Computed values

Within MACE-MPA-0 (machine-learned potential), Co2LiNaO4 (No. 10) is found to have a volume of 9.2 Å³/atom. GaAl2PAs2 (P3m1) (+1% biaxial strain in the (0001) plane) was studied in GFN1-xTB (tight binding), where its volume equals 22.4 Å³/atom. alpha-Zr was studied in rSCAN, where its volume equals 23.4 Å³/atom. As measured, Zr (P63/mmc) has a volume of 23.28 Å³/atom (diffraction). Within LDA, CsNaTe (No. 129) is found to have a volume of 38.4 Å³/atom. Within PBEsol, HfO4Sn (No. 65) (+1.2% uniaxial strain along [001]) is found to have a volume of 12.4 Å³/atom. GeSSeSn (No. 160) was studied in PBEsol, where its volume equals 22.7 Å³/atom. Within PBEsol, AlTiW (No. 42) (-2.4% uniaxial strain along [010]) is found to have a volume of 15.5 Å³/atom. C3N4Ti7 (No. 160) (+0.75% biaxial strain in the (11-20) plane) was studied in PBEsol, where its volume equals 9.7 Å³/atom. Sr2CaHf3O9 (P4/mmm) (at 4.5 GPa) was studied in r2SCAN, where its volume equals 13.4 Å³/atom. BOs2Sb (No. 4) was studied in SevenNet-l3i5 (machine-learned potential) (remark: doubtful: it relaxed to a cell whose proportions differ from the given one's by over 8%), where its volume equals 15.9 Å³/atom. Within r2SCAN, O6PbSn2Zr (No. 225) is found to have a volume of 14.6 Å³/atom. Within CHGNet 0.3.0 (machine-learned potential), NiAs-type IrSn is found to have a volume of 20.0 Å³/atom. In experiments on IrSn (P63/mmc), the volume is 19.05 Å³/atom (diffraction). Within SevenNet-l3i5 (machine-learned potential), C2NbTa (No. 164) is found to have a volume of 12.0 Å³/atom. Within LDA, FeNiPt (No. 156) (+2% biaxial strain in the (0001) plane) is found to have a volume of 12.5 Å³/atom. Within PET-MAD-S 1.6 (machine-learned potential), Ba3Nb2O9Sr (No. 164) (-1% uniaxial strain along [0001]) is found to have a volume of 15.6 Å³/atom. As measured, unstrained Ba3Nb2O9Sr (P63/mmc) has a volume of 16.33 Å³/atom (diffraction). Within PET-MAD-S 1.6 (machine-learned potential), MgN2Sn (No. 156) is found to have a volume of 14.1 Å³/atom.